{"compound": "Hf2NbO6", "space_group": "#164", "method": "SevenNet-l3i5 (machine-learned potential)", "C44 [GPa]": 148.6, "ν (Hill average)": 0.333, "aggregate compressional wave velocity VP [km s⁻¹]": 6.443, "transverse sound velocity vt of the polycrystalline aggregate [km s⁻¹]": 3.221, "Debye temperature from elastic constants [K]": 486.2}
{"compound": "α-CdSO4", "space_group": "Pmn21", "method": "HSE06@PBE", "theoretical band-gap energy [eV]": 4.89}
{"compound": "CdSiCO", "space_group": "#156", "method": "MACE-MPA-0 (machine-learned potential)", "remark": "without LO-TO splitting", "highest phonon wavenumber at q = 0 (without LO–TO splitting) [cm⁻¹]": 959}
{"compound": "Al2InGaO6", "space_group": "#164", "method": "GGA-PBEsol", "hole effective mass (harmonic mean over directions) [m₀]": 1.448}
{"compound": "ScInAlN3", "space_group": "#44", "method": "PW91", "theoretical lowest direct band-gap energy E_dir [eV]": 2.029}
{"compound": "ordered MoS0.5Te1.5", "space_group": "#44", "system": "under biaxial strain of +1% in the (010) plane", "method": "r2SCAN+rVV10", "first-shell Te bond distance (max.) [Å]": 2.745, "lattice strain perpendicular to the (010) planes [%]": -0.539}
{"compound": "hcp Ru", "system": "biaxially strained by +2% in the (0001) plane, cell otherwise fixed", "method": "EAM (force field)", "lowest ω_opt(Γ) (< 0 if imaginary) [cm⁻¹]": 190.1}
{"compound": "Lu2CdS4 thiospinel", "method": "PBEsol+D3(BJ)", "average electron effective mass [m₀]": 0.20}
{"compound": "InPt2", "space_group": "#227", "method": "PET-OMAD-S (machine-learned potential)", "aggregate compressional wave velocity VP [km s⁻¹]": 3.650, "transverse sound velocity vt of the polycrystalline aggregate [km s⁻¹]": 1.490, "Debye temperature from elastic constants [K]": 193.0}
{"compound": "ordered SnS0.5Se1.5", "space_group": "#156", "method": "PBE+D3(BJ)", "length of lattice vector a [Å]": 3.798, "c [Å]": 11.91, "mass density [g/cm³]": 5.651, "average nearest-neighbor distance [Å]": 2.687, "shortest bond length from S to its first coordination sphere [Å]": 2.627, "first-shell S bond distance (max.) [Å]": 2.627}
{"compound": "GaAlNP", "space_group": "P3m1", "method": "WC", "average volume per atom [Å^3/atom]": 15.1}
{"compound": "PtNi6", "space_group": "#12", "system": "non-spin-polarized", "method": "r²SCAN", "remark": "doubtful", "density of electronic states g(E) within roughly 0.4 eV on either side of the Fermi level [states/eV per atom]": 1.872}
{"compound": "α-MgSO4", "system": "-2.25% axial strain in the [010] direction", "method": "r²SCAN", "length of lattice vector a [Å]": 5.193, "b lattice parameter [Å]": 7.698, "c [Å]": 6.456, "mass density [g/cm³]": 3.098, "average nearest-neighbor distance [Å]": 1.554, "shortest bond length from Mg to its first coordination sphere [Å]": 1.986, "expt.": "MgSO4 (Cmcm): a = 5.169, b = 7.868, c = 6.467 Å (4.2 K, neutron powder diffraction, on the paper's own axes); unstrained MgSO4 (Cmcm): density 2.93 g/cm³"}
{"compound": "Sr4ReCrO8", "space_group": "#123", "method": "PBE+U", "max. atomic spin moment ms [Bohr magnetons]": 2.710}
{"compound": "YZnIn", "space_group": "#74", "method": "GGA-PBE", "enthalpy of formation [eV per atom]": -0.37}
{"compound": "AgCuNiBi", "space_group": "#216", "method": "GGA-PBEsol", "average volume per atom [Å^3/atom]": 16.6}
{"compound": "ordered Mg0.25Zn0.75O", "space_group": "#38", "method": "GGA-PBE", "lowest ω_opt(Γ) (< 0 if imaginary) [cm⁻¹]": 63.34}
{"compound": "Li3CoNi4O8", "space_group": "#12", "method": "PBE+U", "max. atomic spin moment ms [Bohr magnetons]": 1.710}
{"compound": "CdZn3S2Se2", "space_group": "#156", "system": "at a pressure of 8 GPa", "method": "HSE06+D3(BJ)-ATM", "theoretical band-gap energy [eV]": 1.99}
{"compound": "Mn2CoF9", "space_group": "#164", "method": "PBE+U", "average volume per atom [Å^3/atom]": 14.6}
{"compound": "MgIn2HfO6", "space_group": "#164", "system": "+2.25% axial strain in the [11-20] direction", "method": "PET-MAD-S 1.6 (machine-learned potential)", "strain energy per atom [meV per atom]": 2.679, "axial stress under uniaxial loading (tensile positive) [GPa]": 2.999}
{"compound": "Fe6CuNi", "space_group": "#123", "method": "MACE-MPA-0 (machine-learned potential)", "C44 [GPa]": 120.9}
{"compound": "ordered GaP0.25As0.75", "space_group": "#25", "method": "GFN1-xTB (tight binding)", "average volume per atom [Å^3/atom]": 23.6}
{"compound": "Cd3Co3B4O12", "space_group": "#146", "method": "PBE+U", "enthalpy of formation [eV per atom]": -2.04}
{"compound": "ordered In0.25Ga0.75Se", "space_group": "#156", "system": "under biaxial strain of -1% in the (0001) plane", "method": "PBE+D3(BJ)", "average volume per atom [Å^3/atom]": 25.2}
{"compound": "ordered WS1.5Se0.5", "space_group": "#164", "system": "P-3m1 ordering, 5% unlike pairs", "method": "SevenNet-l3i5 (machine-learned potential)", "remark": "doubtful: it includes the strain energy of another functional's geometry", "enthalpy of formation [eV per atom]": -0.75}
{"compound": "Sn3SeTe2", "space_group": "#164", "system": "at a pressure of 4 GPa", "method": "PBE0", "remark": "doubtful: the step to a band edge, which was taken from another method's bands, may not hold here", "theoretical band-gap energy [eV]": 0.39}
{"compound": "CsF", "system": "sheet", "method": "vdW-DF-cx", "hole effective mass (harmonic mean over directions) [m₀]": 1.387}
{"compound": "Pd2Ni2SiGe3", "space_group": "#6", "method": "GGA-PBEsol", "average volume per atom [Å^3/atom]": 14.2}
{"compound": "WNbS2Se2", "space_group": "#156", "system": "under biaxial strain of -1.5% in the (0001) plane", "method": "GFN1-xTB (tight binding)", "theoretical band-gap energy [eV]": 0.00}
{"compound": "Bi4O4Cl3Br", "space_group": "#38", "system": "under biaxial strain of -3% in the (001) plane", "method": "vdW-DF2", "average electron effective mass [m₀]": 0.39}
{"compound": "Cs2ScAgCl6", "space_group": "#123", "method": "PET-OMat-S (machine-learned potential)", "lowest ω_opt(Γ) (< 0 if imaginary) [cm⁻¹]": 25.30}